formula, symmetry, system, experiment, functional, remark, result
ZnNbF6, Fm-3m, -, -, optB86b-vdW, "doubtful: the average over energy may be far from the value at the Fermi level itself, and can even change the other way", density of states within about 0.2 eV of the Fermi level 1.859 states/eV per atom
TaCoRh6, P4/mmm, -, -, SevenNet-l3i5 (machine-learned potential), -, lowest optical phonon at the zone centre (negative if imaginary) 73.32 cm⁻¹
Sr4SO3, P-43m, -, -, HSE06, doubtful: it includes the strain energy of another functional's geometry, formation energy -2.4 eV per atom
La2Ru3CoZn4, P-4m2, -, -, PET-OMat-S (machine-learned potential), -, formation energy 0.0 eV per atom
Na3ScCl6, R-3, on the lattice of Na3LuCl6, -, PET-OMAD-S+D3(BJ) (machine-learned potential), -, bulk modulus 21 GPa
ZnO, -, +1.5% shear strain between [11-20] and [1-100], unstrained ZnO (P63mc): band gap = 3.4 eV, r²SCAN, -, calculated smallest direct gap 1.206 eV
Ta2Se, P4/nmm, -, -, vdW-DF, -, density of states within about 0.2 eV of the Fermi level 0.599 states/eV per atom
Cs2AlH4F, P4/mmm, -, -, RS-DDH, -, calculated smallest direct gap 4.807 eV; median energy of the optical transitions 11.94 eV
Ni5Cu2, Immm, -, -, r²SCAN, -, net magnetic moment 0.5 μB per atom
CoAu6, R-3m, -, -, EAM (force field), -, volume 16 Å³ per atom
Fe2PdCo6, C2/m, -, -, SevenNet-0 (machine-learned potential), without LO-TO splitting, highest zone-center phonon frequency 243 cm⁻¹
La12Zn3Al, P4/mmm, -, -, PET-OMat-S (machine-learned potential), -, formation energy -0.1 eV per atom
As4Se2S3, C2/c, -3.6% uniaxial strain along [100], -, MGGAC, doubtful, extinction coefficient at 589 nm 0.375
C8H10N2, P2_1/c, at 6 GPa, -, optB88-vdW, -, calculated band gap 5.5 eV
YAuO2, P6_3/mmc, -3% uniaxial strain along [11-20], -, SCAN, -, mean electron effective mass 0.43 electron masses
BeCdSnO4, I-4, -, -, SevenNet-0+D3(BJ) (machine-learned potential), -, bulk modulus 79 GPa